{"compound": "CdMnS2", "space_group": "R3m", "system": "(11-20) surface, 6.1 Å film", "method": "hybrid DFT (HSE06)", "remark": "not the ground state", "valence band maximum below the vacuum level [eV]": 5.7}
{"compound": "In2 N3 Y1", "space_group": "Immm", "system": "(0 1 0) surface, thickness t = 9.7 Å", "method": "HSEsol", "valence band maximum below the vacuum level [eV]": 4.7}
{"compound": "15R-ZnS", "space_group": "R3m", "system": "(11-20) surface, 7.6 Å film", "method": "PBEsol+D3(BJ)", "valence band maximum below the vacuum level [eV]": 6.2, "experiment": "ZnS (phase not stated): ionisation energy = 7.5 eV (photothreshold)"}
{"compound": "chalcopyrite AgGaS2", "system": "(1 1 0) surface, thickness t = 6.1 Å", "method": "DFT-PBE", "valence band maximum below the vacuum level [eV]": 6.0}
{"compound": "Cl1 P1 Zr1", "space_group": "P3m1", "system": "2D sheet, 3L", "method": "WC", "remark": "doubtful", "valence band maximum below the vacuum level [eV]": 4.5}
{"compound": "Hf1 O2", "space_group": "Pbca", "system": "(0 0 1) surface, thickness t = 10.2 Å", "method": "DFT-PBE", "valence band maximum below the vacuum level [eV]": 7.3}
{"compound": "wurtzite AlP", "space_group": "P63mc", "system": "(10-10) surface, thickness t = 10.0 Å", "method": "DFT (LDA)", "valence band maximum below the vacuum level [eV]": 5.7}
{"compound": "Al5P3As2", "space_group": "R3m", "system": "(11-20) surface, 5.9 Å film", "method": "DFT-PBEsol", "valence band maximum below the vacuum level [eV]": 5.5}
{"compound": "Hf1 S1 Se1", "space_group": "P3m1", "system": "2D sheet, 5L", "method": "DFT (LDA)", "remark": "doubtful", "valence band maximum below the vacuum level [eV]": 5.7}
{"compound": "Bi4 S3 Te3", "space_group": "C2/m", "system": "2D sheet, 2L", "method": "PBE+D3(BJ)", "valence band maximum below the vacuum level [eV]": 5.1}
{"compound": "lonsdaleite Si", "system": "(11-20) surface, H-passivated thin film, t = 5.7 Å", "method": "DFT-PBEsol", "valence band maximum below the vacuum level [eV]": 5.2}
{"compound": "rutile TiO2", "system": "(0 0 1) surface, thickness t = 8.8 Å", "method": "PBE+U", "valence band maximum below the vacuum level [eV]": 6.3, "experiment": "ionisation energy = 7.57 eV (single crystal, (001) face, UPS work function plus XPS valence-band edge)"}
{"compound": "Ge1 Si1", "space_group": "P3m1", "system": "(11-20) surface, H-passivated thin film, t = 6.0 Å", "method": "DFT-PBE", "valence band maximum below the vacuum level [eV]": 4.8}
{"compound": "In2 S1 Sb6 Se6 Te5", "system": "2D sheet", "method": "DFT-PBEsol", "valence band maximum below the vacuum level [eV]": 5.4}
{"compound": "WMoSe4", "space_group": "Pmma", "system": "sheet, 1 layer", "method": "HSE06@PBE", "valence band maximum below the vacuum level [eV]": 5.3}
{"compound": "zinc-blende GaAs", "space_group": "F-43m", "system": "(110) surface, 10.0 Å film", "method": "HSE06@PBE", "valence band maximum below the vacuum level [eV]": 5.3, "experiment": "ionisation energy = 5.56 eV (single crystal, (110) face, cleaved surface, photoelectric yield)"}